Calculated properties

Ca2MnPt2 [Immm] by r²SCAN → enthalpy of formation -0.86 eV atom⁻¹
rhombohedral MnIr2Al4 [R-3m], (0001) surface by r²SCAN → γ_surf 1.79 J m⁻²
orthorhombic Li2MgSiS4 [Pmn21] by derived from DFT (r²SCAN) → band gap of the r2SCAN starting point for G0W0 3.81 eV
hcp iron by r²SCAN → magnetization M 2.77 μ_B/atom [measured: Fe (bcc α): saturation moment per atom = 2.2 μB]
tetragonal Be4Te3Se [I-42m] by r²SCAN+rVV10 → V/N 21.0 Å³ per atom
wurtzite cadmium telluride [P63mc] by HSE06, with r²SCAN's spin-orbit correction → calculated bandgap of the PV cell absorber 1.29 eV [measured: CdTe (P63mc): band gap = 1.47 eV (film, UV-Vis absorption)]
MoSi2-type Ti2Zn by r²SCAN → enthalpy of formation -0.18 eV atom⁻¹
orthorhombic YIrAl [Pnma] by r²SCAN → bulk modulus B0 130 GPa
Si2ON2 [Cmc21] by diffusion Monte Carlo on cohesion (with LDA's fixed nodes, against r²SCAN) → diffusion Monte Carlo correction to the cohesive energy 0.06 eV atom⁻¹
Y3Pd2Ga9 [Immm] by HSE → calculated band gap Eg 0.00 eV
Cu2Ga2TeS3 [C2] by r²SCAN+rVV10 (remark: the crystal is unstable) → energy released on O2 uptake 7.27 eV per molecule
triclinic Li4BeF6 [P-1] by r²SCAN → V/N 9.4 Å³ per atom
hexagonal TaMnGe [P-62m] by r²SCAN → energy released on N2 uptake 4.03 eV per molecule, first-step N2 uptake by mass 4.5 %
monoclinic AgFe(SeO4)2 [C2/m] by r²SCAN+U → bulk modulus B0 45 GPa
trigonal LuSnSbO6 [P312] by r²SCAN → D_calc 7.42 g/cm3, signed distance to the hull of all other phases (positive above) 31 meV/atom, cohesion energy 5.35 eV atom⁻¹
tetragonal ThHg2Sn [I4/mmm] by r²SCAN → D_calc 12.08 g/cm3, signed distance to the hull of all other phases (positive above) 59 meV/atom, cohesion energy 2.85 eV atom⁻¹, density of states at the Fermi level 0.58 per eV per atom